Calculated properties

- NbSnPtS6 [P3m1]: HSE06+D3(BJ) density of states within about 0.2 eV of the Fermi energy 0.159 states/eV per atom
- In5AlAs2Sb4 [P3m1]: DFT (PBEsol) volume 31.5 Å3/atom
- TiAuIn2 [P4/mmm], -3.6% uniaxial strain along [001]: rev-vdW-DF2 volume 19.2 Å3/atom
- Hf3MoN4 [Pmm2]: rev-vdW-DF2 (remark: doubtful: it includes the strain energy of another functional's geometry) formation enthalpy -1.66 eV/atom
- Ca2MgSe3 [P-3m1]: vdW-DF3-opt2 volume 23.9 Å3/atom
- BaInZn2Ge [Imm2]: DFT (r2SCAN) mass density 6.439 g/cc, mean nearest-neighbour (NN) spacing 2.800 Å, cell parameter a 4.478 Å, b lattice parameter 4.602 Å, lattice parameter c 11.40 Å, mean first-shell distance at the Zn site 2.711 Å
- CaFe2Al3 [P4/mmm]: DFT (PBEsol) (remark: doubtful: it relaxed to a cell whose proportions differ from the given one's by over 8%) formation enthalpy -0.22 eV/atom
- Mo3Ag [P2/m]: r2SCAN+SOC density of states within about 0.2 eV of the Fermi energy 0.729 states/eV per atom, average Fermi velocity 3.941 10⁵ m/s
- K2Li4BiAs [Pmm2]: PBEsol+D3(BJ) formation enthalpy -0.55 eV/atom
- ZnGeN2 [I-42d]: r2SCANh theoretical bandgap 2.80 eV [observed: ZnGeN2 (Pna21): band gap = 3.4 eV (vapor-liquid-solid grown, photoluminescence)]
- gamma TiAl, -2% uniaxial deformation along [001]: PET-MAD-S 1.6 (machine-learned potential) volume 16.0 Å3/atom
- Al2C [P-3m1]: DFT (r2SCAN) density of states within about 0.2 eV of the Fermi energy 0.305 states/eV per atom
- Ba6Sr2MgCa3 [Imm2]: GAM volume 52.5 Å3/atom
- TiMo2 [Cmmm]: EAM (force field) polycrystalline shear modulus in the Voigt-Reuss-Hill approximation 96.41 GPa, Hill-averaged Young's modulus 249.3 GPa, Poisson's ratio (Voigt–Reuss–Hill average) 0.293, vL (polycrystal) 6.323 km/s, speed of sound (shear waves, polycrystal) 3.421 km/s, Debye temperature from elastic wave velocities 450.1 K
- rock salt SrO, +0.5% uniaxial deformation along [110]: DFT (r2SCAN) (remark: without LO-TO splitting) top zone-centre optical mode 220 1/cm [observed: unstrained SrO (Fm-3m): highest zone-centre phonon = 227 cm⁻¹ (infrared dielectric response)]
- BaMoO4 [Cmcm]: DFT (PBEsol) electron band mass 1.39 m_e
- ordered ZnIn0.5Ga0.5 [P4/mmm]: DFT (r2SCAN) volume 18.1 Å3/atom
- LuY2N3 [Imm2]: AM05 volume 17.4 Å3/atom
- LaHgHfAs3 [P21/m]: r2SCAN+D3(BJ) theoretical bandgap 0.00 eV
- Cs2LiSb [F-43m]: GW (G₀W₀@HSE06) theoretical bandgap 1.80 eV
- Mg2HgCd2S5 [I-4m2], at 1.5 GPa: DFT (PBEsol) (remark: doubtful) ε(0) 9.9
- Hf2TiZrN4 [P2/m]: MACE-MPA-0 (machine-learned potential) lowest ω_opt(Γ) (< 0 if imaginary) 85.38 1/cm
- Al2B4N3P3 [C222], +3% [100] uniaxial strain, lateral dimensions fixed: MN12-SX theoretical Eg (direct) 1.522 eV
- MgNiTh2N4 [Pmm2]: DFT (r2SCAN) cell parameter a 3.757 Å, b lattice parameter 4.175 Å, lattice parameter c 7.673 Å, mass density 8.322 g/cc, mean nearest-neighbour (NN) spacing 2.186 Å, shortest Th–X distance (X in the first shell) 2.282 Å
- chalcopyrite CuGaTe2 [I-42d], +3% uniaxial deformation along [110]: MACE-MPA-0+D3(BJ) (machine-learned potential) lowest ω_opt(Γ) (< 0 if imaginary) 57.11 1/cm
- orthorhombic Sb2S3, under biaxial strain of +1.5% in the (001) plane: DFT-LDA volume 23.2 Å3/atom [observed: unstrained Sb2S3 (Pnma): volume = 24.30 Å³/atom (diffraction)]
- Be2Si2P3Sb [C2]: DFT (r2SCAN) volume 18.4 Å3/atom
- V4MoC4 [I4/m]: hybrid DFT (HSE06) density of states within about 0.2 eV of the Fermi energy 0.348 states/eV per atom
- Pt4Pd6LiAu [I4/mmm]: DFT (PBEsol) (remark: without LO-TO splitting) top zone-centre optical mode 344 1/cm
- V3Nb3Pt2 [R32]: SevenNet-0 (machine-learned potential) formation enthalpy -0.33 eV/atom
- CaC2-type YC2, +1% uniaxial deformation along [110]: DFT (PBEsol) (remark: without LO-TO splitting) top zone-centre optical mode 1649 1/cm
- Cd2Hg2STe3 [P3m1]: vdW-DF3-opt1 volume 32.2 Å3/atom